Measurements on CaF2 (Fm-3m) find a highest zone-centre phonon of 323 cm⁻¹ (fluorite, single crystal, 300 K, Raman spectroscopy). With HSEsol, we obtain for CaF2 in Fm-3m (remark: without LO-TO splitting) a maximum zone-center phonon frequency (no LO-TO splitting) of 329 cm-1.
In experiments on Y5Sn3 (P63/mcm), the volume is 28.03 Å³/atom (diffraction). With LAK, we obtain for hexagonal Y5Sn3 in P63/mcm, hexagonal a volume of 29.7 Å³/atom.
As measured, ZnGeN2 (Pna21) has a = 5.467, b = 6.446, c = 5.191 Å (powder XRD, on the paper's own axes). With r²SCAN+D3, we obtain for orthorhombic zinc germanium dinitride in Pna21, orthorhombic a unit-cell parameter a of 5.429 Å, a length of lattice vector b of 6.403 Å and a lattice parameter c of 5.171 Å.
In the lab, CsO2 (I4/mmm) shows a formation enthalpy of -286.2 kJ/mol (single crystal, 298 K). Calculations on tetragonal caesium superoxide in I4/mmm, tetragonal with DFT-LDA yield a formation enthalpy of -1.12 eV atom⁻¹.
When Pb (Fm-3m) is measured, the bulk modulus is 45.8 GPa (293 K, typical value). Calculations on Pb in Fm-3m with vdW-DF3-opt2 yield a K_0 of 44 GPa.
Calculations on hexagonal EuIn2As2 in P63/mmc, hexagonal with HSE yield a formation enthalpy of -0.74 eV atom⁻¹.
With HSEsol, we obtain for L10 platinum manganese a formation enthalpy of -0.87 eV atom⁻¹.
Experiment gives Tl2O (R-3m) a volume of 22.51 Å³/atom (diffraction). With r²SCAN0, we obtain for rhombohedral thallous oxide (Tl2O) in R-3m, rhombohedral a volume of 23.5 Å³/atom.
Measurements on Sr3Ti2O7 (I4/mmm) find a = 3.903 Å. Calculations on n = 2 Ruddlesden–Popper Sr3Ti2O7 with vdW-DF3-opt2 yield a unit-cell parameter a of 3.899 Å and a lattice parameter c of 20.326 Å.
Experiment gives Ta4AlC3 (P63/mmc) a volume of 12.64 Å³/atom (293 K, diffraction). With B3LYP, we obtain for hexagonal Ta4AlC3 in P63/mmc, hexagonal a volume of 13.0 Å³/atom.
As measured, Zn2SiO4 (R-3) has a band gap of 5.4 eV (willemite). With HSE06+D3, we obtain for willemite (zinc orthosilicate) a calculated min. direct gap of 4.88 eV.
Experiment gives TlGaSe2 (C2/c) a = 10.772, b = 10.771, c = 15.636 Å (monoclinic layered, literature crystal structure, on the paper's own axes). With r²SCAN, we obtain for monoclinic thallium gallium selenide a unit-cell parameter a of 10.856 Å, a length of lattice vector b of 10.841 Å, a lattice parameter c of 15.801 Å and an angle β between lattice vectors a and c of 99.97 deg.
When K2EuSiSe5 (P21/c) is measured, the volume is 28.44 Å³/atom (171 K, diffraction). Calculations on K2EuSiSe5 in P21/c with DFT-LDA yield a volume of 26.1 Å³/atom.
When AgGaSe2 (I-42d) is measured, the band gap is 1.8 eV. With r²SCAN with independent particles and HSE06's gap, where absorption reaches 1 per μm, we obtain for chalcopyrite AgGaSe2 in I-42d (on the r2SCAN structure) a calculated optical (excitonic) gap of 1.56 eV.
Measurements on VSi2 (P6422) find a volume of 12.82 Å³/atom (diffraction). With r²SCAN, we obtain for hexagonal vanadium disilicide a volume of 12.5 Å³/atom.
Calculations on orthorhombic SrSn2Se4 in Fdd2, orthorhombic (based on the r²SCAN-rVV10 crystal structure) with r²SCAN0 (remark: it relaxed far from the starting structure) yield a calculated energy gap of 2.67 eV.
Experimentally, NaBr (Fm-3m) has a band gap of 7.1 eV. With r²SCAN+rVV10 with independent particles and HSE06's gap, where absorption reaches 1 per μm, we obtain for NaCl-type sodium bromide (based on the r²SCAN-rVV10 crystal structure) a calculated optical (excitonic) gap of 5.51 eV.
When Cu6Sn5 (C2/c) is measured, a = 11.022, b = 7.282, c = 9.827 Å (on the paper's own axes). With r²SCAN0, we obtain for monoclinic Cu6Sn5 in C2/c, monoclinic a unit-cell parameter a of 10.986 Å, a length of lattice vector b of 7.231 Å, a lattice parameter c of 9.816 Å and an angle β between lattice vectors a and c of 98.81 deg.
Experiment gives GaF3 (R-3c) a volume of 11.77 Å³/atom (293 K, diffraction). Calculations on alpha-gallium trifluoride with HSE yield a volume of 12.2 Å³/atom.
Calculations on monoclinic Na2CdGe2Se6 in Cc, monoclinic with B3LYP (remark: it relaxed far from the starting structure) yield a unit-cell parameter a of 8.011 Å, a length of lattice vector b of 13.614 Å, a lattice parameter c of 12.702 Å and an angle β between lattice vectors a and c of 101.06 deg.
With GGA-PBE, we obtain for tetragonal InPS4 in I-4, tetragonal a formation enthalpy of -0.37 eV atom⁻¹.
With LAK, we obtain for InSb2Se4Br in C2/m a formation enthalpy of -0.47 eV atom⁻¹.
In the lab, BaSnO3 (Pm-3m) shows a band gap of 3.0 eV (perovskite, approximate). With G0W0 and the Wannier-Mott model, for the lowest exciton, which may be dark or indirect, we obtain for cubic barium tin oxide in Pm-3m, cubic (structure relaxed at the r²SCAN level) (remark: estimated for the indirect exciton, with the direct one at 3.32 eV, and with the binding by the Wannier–Mott model) a calculated optical (excitonic) gap of 2.86 eV.
Calculations on monoclinic manganese thiophosphate (MnPS3) in C2/m, monoclinic with LAK yield a volume of 21.7 Å³/atom.
In experiments on Li2CdGeS4 (Pmn21), the volume is 21.10 Å³/atom (296 K, diffraction). With r²SCAN, we obtain for wurtz-stannite Li2CdGeS4 a volume of 21.3 Å³/atom.
With AM05, we obtain for monoclinic Li2WO3(TeO3) in P21/c, monoclinic a unit-cell parameter a of 5.374 Å, a length of lattice vector b of 13.072 Å, a lattice parameter c of 8.555 Å and an angle β between lattice vectors a and c of 125.14 deg.
When SnS2 (P-3m1) is measured, the highest zone-centre phonon is 339 cm⁻¹ (single crystal, room-temperature far-infrared reflectivity). With B3LYP, we obtain for 2H-SnS2 in P-3m1 (remark: it relaxed far from the starting structure; without LO-TO splitting) a maximum zone-center phonon frequency (no LO-TO splitting) of 340 cm-1.
Calculations on rhombohedral chromic oxide (Cr2O3) in R-3c, rhombohedral with vdW-DF3-opt2 (remark: without LO-TO splitting) yield a maximum zone-center phonon frequency (no LO-TO splitting) of 635 cm-1.
Calculations on wolframite-type MnMoO4 in P2/c with r²SCAN+U yield a calculated energy gap of 1.80 eV.
As measured, CsPbCl3 (Pm-3m) has a = 5.61 Å (cubic perovskite). Calculations on cubic CsPbCl3 in Pm-3m with vdW-DF-cx yield a unit-cell parameter a of 5.642 Å.
Calculations on orthorhombic K4Nb2S11 in Pca21, orthorhombic (based on the r²SCAN-rVV10 crystal structure) with B3LYP yield a calculated min. direct gap of 2.69 eV.
Experimentally, Mn2VGa (Fm-3m) has an ordered moment of 1.28 μB (for Mn, with roughly 8% anti-site disorder, at 6 K, by neutron diffraction) and an ordered moment of 0.71 μB (for V, 295 K, neutron diffraction at room temperature). With optB88-vdW, we obtain for Heusler Mn2VGa in Fm-3m a Mn spin magnetic moment m_s of 1.36 Bohr magnetons and a V spin magnetic moment m_s of 0.73 Bohr magnetons.